First-principles data

1. zinc-blende silver iodide, (001) biaxial strain, ε = -3%: PBE+D4 theoretical Eg 1.30 eV [measured: unstrained AgI (zincblende, F-43m): band gap 2.8 eV]
2. rock-salt zinc oxide: PBE+U theoretical Eg 1.28 eV [measured: ZnO (phase not stated): band gap 3.2 eV (near room temperature)]
3. rhombohedral perovskite cesium germanium trichloride: GW (G0W0 from LDA) theoretical Eg 3.70 eV
4. carbon (R-3): HSE06 theoretical Eg 4.59 eV [measured: C (phase not stated): band gap 5.4 eV]
5. SiGe (P63mc), on the lattice of SiSn: HSE06 theoretical Eg 0.00 eV [measured: Si0.5Ge0.5 (alloy, amorphous): optical gap 1.43 eV (film, hydrogenated a-Si,Ge:H, about 50 at.% Ge, magnetron sputtered, Tauc plot)]
6. YLu2ScO6 (R3), -1% biaxial strain in the (11-20) plane: optB88-vdW theoretical Eg 4.13 eV
7. zinc-blende AlP (F-43m), +3% uniaxial strain along [001], other dimensions held: PBEsol+D3 theoretical Eg 1.43 eV [measured: unstrained AlP (zincblende, F-43m): band gap 2.45 eV (298 K, indirect)]
8. InGa2P3 (I-4m2), -1.2% strain applied along the [100] axis: HSE06@PBE theoretical Eg 1.93 eV
9. rutile GeO2 (P42/mnm), +1.6% uniaxial strain along [100], other dimensions held: HSE06@PBE theoretical Eg 3.25 eV [measured: unstrained GeO2 (rutile, P42/mnm): band gap 4.68 eV (10 K, optical absorption)]
10. WSTe (P-6m2): LDA (remark: doubtful: the gap is so narrow that the bands may be crossed or inverted) theoretical Eg 0.06 eV
11. Li2Al2Se3Te (C2): HSE06 theoretical Eg 3.52 eV
12. t-zirconium dioxide: GW (G0W0 from PBE) theoretical Eg 5.50 eV [measured: band gap 5.8 eV (tetragonal)]